Computed values

According to r2SCAN meta-GGA, CeVO4 (C2/m, no. 12) (remark: the magnetic order is undecided) has a site magnetic moment (max.) of 0.56 Bohr magnetons, a μ_0M_s of 0.14 T and an energy by which FM order is favored over the best competing order of 2 meV per magnetic atom.

At the r2SCAN meta-GGA level, SrCoO2 (Pca21, no. 29) shows a magnetization M of 0.00 μ_B/atom.

At the DFT (PBEsol) level, ZrCo5 (F-43m) shows an incompressibility of 213 GPa.

According to r2SCAN meta-GGA, Tl2Au4Se3 (Pmmn, no. 59) has a cell volume per atom of 26.1 Å3/atom.

At the r²SCAN+rVV10 level, Ru2WO7 (P21/c) shows a site magnetic moment (max.) of 0.87 Bohr magnetons, a μ_0M_s of 0.00 T, a modulus of the electron spin polarization P(EF) of 0.00 % and an energy by which FM order is favored over the best competing order of -46 meV per magnetic atom.

At the r2SCAN meta-GGA level, CuIn3Si2 (C2/m, no. 12) shows a density ρ of 5.86 g/cc, a signed distance to the hull of all other phases (positive above) of 51 meV per atom, a cohesive energy of 3.39 eV per atom and a N(EF) of 0.24 per eV per atom.

According to r2SCAN meta-GGA, Sr2SnWO6 (P-1, no. 2) has a cell volume per atom of 15.0 Å3/atom.

According to r2SCAN meta-GGA, KFeO2 (P31c, no. 159) has a magnetization M of 0.00 μ_B/atom.

According to r2SCAN meta-GGA, LiBe4H4(BH4)5 (P-4, no. 81) has a density ρ of 0.55 g/cc, a signed distance to the hull of all other phases (positive above) of 25 meV per atom and a cohesive energy of 3.19 eV per atom.

At the HSE06 hybrid DFT level, In2Se3 (R3m, no. 160) shows a calculated direct band gap of 1.51 eV and a calculated band gap including spin-orbit coupling of 1.29 eV. Experiment gives it a band gap of 1.42 eV (alpha, 3R rhombohedral, single crystal, UV-vis absorption).

According to PBEsol+DMFT at 600 K, paramagnetic, Y2Nb2O7 (Fd-3m) (double counting: following, bands: pbesol, kelvin: 600) has a DMFT-calculated electronic gap of the paramagnet of 0.0 eV, an effective mass enhancement from dynamical mean-field theory of 1.50, an electronic specific heat coefficient γ per formula unit from dynamical mean-field theory of 14.5 mJ/(mol K²), a DMFT long-time local moment along one axis in the paramagnetic state, maximum over sites of 0.35 Bohr magnetons and a largest equal-time local moment along one axis in DMFT of 1.45 Bohr magnetons.

At the r2SCAN meta-GGA level, CuZr2O5 (C2, no. 5) shows a density ρ of 5.92 g/cc, a signed distance to the hull of all other phases (positive above) of 74 meV per atom and a cohesive energy of 6.61 eV per atom.